MgNiSn (Pnma); r2SCAN; formation energy -0.2 eV/atom
K5AgBi2 (R-3m); r2SCAN+rVV10; formation energy -0.5 eV/atom
TiSbI3Cl4 (P-3); r2SCAN+D4; formation energy -1.2 eV/atom
Rb₂AgSe₂ (I4/mmm); r2SCAN+rVV10; formation energy -0.9 eV/atom
Ca₃S₂Br₂ (R3̄m); vdW-DF-cx; formation energy -2.2 eV/atom
ceria (CeO2) (Fm-3m); r2SCAN+U; formation energy -3.8 eV/atom; vs measured: formation enthalpy = -1090 kJ/mol (powder, calorimetry)
Rb₃ScAs₂O₆ (P3̄m1); r2SCAN; formation energy -2.1 eV/atom
ReNCl₅ (P1̄); r2SCAN+rVV10; formation energy -0.7 eV/atom
IrSbP (Pc); r2SCAN; formation energy -0.6 eV/atom
Cs2LiAuCl6 (I4/mmm); r2SCAN+rVV10; formation energy -1.6 eV/atom
VCrB₄ (P6/mmm), no spin; r2SCAN; formation energy -0.5 eV/atom
Sn₂TcO₆ (P4₂/mnm); r2SCAN; formation energy -1.8 eV/atom
U2FeP2 (P63/mmc); PBE; formation energy -0.9 eV/atom
Mg₂CdP₂ (P3̄m1); r2SCAN; formation energy -0.6 eV/atom
Cu₂BeZn (P4/mmm); r2SCAN; formation energy -0.1 eV/atom
Hf₂SiTe₂ (R3̄m); r2SCAN; formation energy -0.8 eV/atom